Simulation summary

cubic ZrO2 (Fm-3m) by MS2 → ΔE_f -3.61 eV/atom; vs expt.: ZrO2 (monoclinic, P21/c): formation enthalpy -261.5 kcal/mol, or -3.78 eV/atom (298 K)
LiAgGa2S4 (I-42m, #121) by GGA-PBEsol (remark: doubtful: the differences between the cells may be largely numerical noise or rounding) → electron band mass 0.23 m₀
Mg2Al5 (I4/mmm, #139), under uniaxial strain of +2.4% in the [110] direction by GGA-PBEsol → DOS near E_F (about ±0.2 eV) 0.390 states/eV per atom, ΔE vs. the undeformed cell 2.497 meV per atom, stress along the uniaxial loading direction (positive for tension) 2.262 GPa
YSc2N3 (C2/m, #12) by PET-OMat-S (machine-learned potential) → ΔE_f -1.86 eV/atom
CrTiCN (Pmmm, #47), +3% shear deformation between [010] and [001] by DFT-LDA → theoretical bandgap energy 0.00 eV
RhNiAl2 (P4/mmm, #123) by SevenNet-0 (machine-learned potential) → second-order elastic constant C44 54.31 GPa, ν (Hill average) 0.409
ordered GeS0.25Te0.75 (Pm, #6), (010) in-plane biaxial strain of +3% by DFT-LDA → ΔE vs. the undeformed cell 11.41 meV per atom, avg. in-plane stress (+ = tension) 2.476 GPa
Mo4Se4TeS3 (Cm, #8), under uniaxial strain of +2% in the [100] direction by PET-OMAD-S+D3(BJ) (machine-learned potential) → ΔE vs. the undeformed cell 1.696 meV per atom, stress along the uniaxial loading direction (positive for tension) 1.399 GPa
InGa3Se3S (P3m1, #156), +1.5% axial strain along [0001] at fixed cross-section by r2SCAN+rVV10 → hole eff. mass (directional harmonic avg.) 0.364 m₀
TiAl (R-3m) by MACE-MPA-0 (machine-learned potential) → energy relative to the P-6m2 phase 41.68 meV per atom
ordered Ge0.875Sn0.125 (P3m1, #156), (0001) in-plane biaxial strain of +2% by GGA-PBEsol → theoretical bandgap energy 0.00 eV; vs expt.: Ge0.875Sn0.125 (alloy, Fd-3m): band gap 0.44 eV (film, 295 K, micro-photoluminescence peak of the direct band-edge emission)
Fe2MnPtB4 (Pm, #6) by GGA-PBEsol → DOS near E_F (about ±0.2 eV) 0.572 states/eV per atom, spin polarisation in the vicinity of the Fermi level -71.82 %, maximum atom-resolved spin moment 1.390 μB